compound	space group	case	method	volume per atom [Å3/atom]	expt.
hcp indium	-	-	r2SCAN+D3(BJ)	25.8	In (I4/mmm): volume = 26.02 Å³/atom (diffraction)
sigma-phase Ta2Al	-	uniaxially strained by +1% along [100]	DFT-PBEsol	16.8	-
Cd1 Hg1 Se6 Zn4	P3m1	-	B3LYP	26.4	-
C3 Ti2 V2	R3m	-	PET-OMat-S (machine-learned potential)	10.7	-
Al3 As3 Ga3 P1 Sb2	Cm	uniaxially strained by +3% along [100]	PET-MAD-S 1.6+D3(BJ) (machine-learned potential)	24.3	-
Ni1 Pt1 Ta5 Ti1	Pmm2	-	hybrid DFT (HSE06)	16.5	-
Ga1 In1 S3	Cmc2_1	uniaxially strained by +1% along [001]	rev-vdW-DF2	22.7	-
Cu3 Ir1	C2/m	-1% (001) biaxial strain	DFT (r2SCAN)	12.3	-